Compound  Space group  experiment  Functional  Remark  Result
CuAl2-type Zr<sub>2</sub>Ni  -  formation enthalpy -112 kJ/mol (powder, calorimetry)  DFT-r2SCAN  -  heat of formation -0.31 eV atom⁻¹
double perovskite caesium sodium bismuth chloride  -  -  vdW-DF3-opt2  -  heat of formation -1.81 eV atom⁻¹
orthorhombic Cs<sub>2</sub>MgSn<sub>3</sub>Se<sub>8</sub>  P2<sub>1</sub>2<sub>1</sub>2<sub>1</sub>  a = 7.905, b = 12.766, c = 18.474 Å (293 K, diffraction, on the paper's own axes)  BLYP  it relaxed far from the starting structure  cell length a 8.213 angstrom; unit cell dimension b 14.983 angstrom; unit-cell edge length c 19.625 angstrom
thiospinel zinc thiochromite  -  -  vdW-DF3-opt2  -  heat of formation -0.82 eV atom⁻¹
cubic silver orthomolybdate  Fd-3m  formation enthalpy -840.9 kJ/mol, or -1.245 eV per atom  rVV10  -  heat of formation -1.32 eV atom⁻¹
cubic Ba<sub>2</sub>YbTaO<sub>6</sub>  Fm-3m  a = 8.39 Å (diffraction)  B3LYP  -  cell length a 8.475 angstrom
orthorhombic Mg<sub>10</sub>Si<sub>3</sub>O<sub>14</sub>(OH)<sub>4</sub>  Pnn2  -  DFT-HSE06  -  C<sub>33</sub> 288 GPa; C<sub>44</sub> 89.7 GPa; C<sub>66</sub> 89.2 GPa
eitelite Na<sub>2</sub>Mg(CO<sub>3</sub>)<sub>2</sub>  -  bulk modulus 71.1 GPa (single crystal, synchrotron single-crystal XRD in a diamond-anvil cell to 13.7 GPa)  DFT (LDA)  -  bulk modulus B<sub>0</sub> 85 GPa
γ-caesium lead triiodide  -  -  r²SCANh  -  computed smallest direct gap 2.53 eV
Fe2BP3O12  P63/m  -  B3LYP  -  spin magnetic moment μ<sub>S</sub> on the iron atom 4.00 μ_B
rock-salt europium monotelluride  -  formation enthalpy -2.021 eV/atom  BEEF-vdW  -  heat of formation -1.70 eV atom⁻¹
orthorhombic Ba<sub>3</sub>GeS<sub>5</sub>  Pnma  band gap 3.0 eV (orthorhombic, single crystal)  r²SCANh  -  computed bandgap 3.20 eV